First-principles data

formula  space group  theory  atomic volume [Å^3/atom]  experiment
VCaKO4  Pna21  HSE06 hybrid DFT  19.3  -
Fe2MnO5  Pnnm  r2SCAN+U  12.5  -
HfAlTe  P4/nmm  r2SCAN+D4  21.7  -
NbTaO3F3  R3m  r2SCAN meta-GGA  15.6  -
Ga8ZnSc2  P4/mmm  r2SCAN meta-GGA  17.3  -
La2SrSi2S2  R-3m  DFT (PBEsol)  23.6  -
delta-WO3  -  r2SCAN meta-GGA  13.4  volume 13.19 Å³/atom (diffraction)
Pd3PtZn4  I4/mmm  r2SCAN meta-GGA  14.0  -